Simulation summary

| Crystal | Symmetry | Case | Method | Computed bandgap [eV] | expt. |
|---|---|---|---|---|---|
| hexagonal YNb3C3 | P-6m2 | -3% biaxial strain in the (0001) plane | DFT-PBE | 0.00 | - |
| MgZn4O5 | R-3m | +3.38% shear strain between [0001] and [11-20] | DFT (r2SCAN) | 1.77 | Mg0.2Zn0.8O (wurtzite, P63mc): band gap 3.58 eV (film, 300 K, UV-Vis transmittance and reflectance) |